Calculated properties

formula  symmetry  system  theory  remark  ionization potential (IP) [eV]  observed
copper chloride (CuCl)  -  (110)-oriented slab, thickness ≈ 9 Å  PBE+D3(BJ)  -  5.21  -
ZrSnO4  I41/amd  (001) surface, 3.4 Å film  LAK  -  6.56  -
α-quartz SiO2  P3221  (0001) surface, 7.3 Å film  LDA  -  8.44  SiO2 (amorphous): ionisation energy 9.4 eV
Nb2Se3  P21/m  (010) surface, 5.2 Å film  GGA-PBE  -  4.71  -
Pb3 Se1 Sn2 Te4  I4mm  (1 0 0) face, 8.9 Å thick film  GGA-PBEsol  -  4.54  -
α-SnO  P4/nmm  sheet, 1 layer  PBE+rVV10L  -  5.44  SnO (P4/nmm): ionisation energy 4.65 eV (film, p-type, measured in air, photoelectron spectroscopy in air)
zinc telluride (ZnTe)  P6₃mc  (101̄0) face, 11.1 Å thick film  HSE06@PBE  -  5.57  ZnTe (phase not stated): ionisation energy 5.76 eV (photothreshold)
hafnium oxide (HfO₂)  P4₂/nmc  (1 0 0) face, 7.2 Å thick film  PW91  -  5.78  -
Bi1 Br1 O4 Sc2  -  (101)-oriented slab, approximately 7 Å thick, indexed in the ordered unit cell, with Se on the outermost O sites  HSEsol  -  6.89  -
ThTe2I2  C2/m  sheet, 2 layers  r²SCAN+rVV10  -  5.66  -
silver phosphide (AgP₂)  P2₁/c  (0 0 1) face, 18.1 Å thick film  PBE+D3  -  5.27  -
indium gallium aluminum nitride (InGaAlN₃)  P2₁  (1 0 0) face, 9.8 Å thick film  PBE0@PBE  -  6.66  -
ordered Si₀.₅Ge₀.₅O₂  Cmmm  (0 1 0) face, 15.5 Å thick film  GGA-PBE  -  7.68  -
ordered SnSe₁.₂₅S₀.₇₅  Cm  free-standing 2D crystal, 2 monolayers  HSE06@PBE  doubtful  6.50  -
ordered Sn₀.₅Ge₀.₂₅Si₀.₂₅  R3m  (112̄0) face, H-terminated 8.5 Å slab  GGA-PBEsol  -  4.51  -
orthorhombic GeSe  -  free-standing 2D crystal, 4 monolayers  rev-vdW-DF2  -  4.79  GeSe (orthorhombic (GeS-type, Pnma)): ionisation energy 5.47 eV (photoemission)
In2PAs  R3m  (11-20) surface, 8.6 Å film  HSE06  -  5.45  -
LiNbO3-type MgSiO₃  -  (112̄0) face, 4.9 Å thick film  GGA-PBE  -  6.29  -
BiSbTe3  R3m  sheet, 2 layers  PBEsol+D3(BJ)  doubtful  4.80  -
indium arsenide (InAs)  -  (110)-oriented slab, around 11 angstroms thick, outermost arsenic swapped out for antimony  GGA-PBEsol  -  4.49  -
Pb1 Se1 Sn1 Te1  P4/nmm  (1 0 0) face, 4.4 Å thick film  r²SCAN  -  4.79  -
cubic K2PtBr6  Fm-3m  (111) surface, 18.3 Å film  SCAN  -  6.52  -
tetragonal AgGaS₂  -  (1 1 0) face, 6.1 Å thick film  GGA-PBE  -  6.00  -
C1 Sc2 Se1  R3̄m  (112̄0) face, 3.5 Å thick film  revPBE  -  3.98  -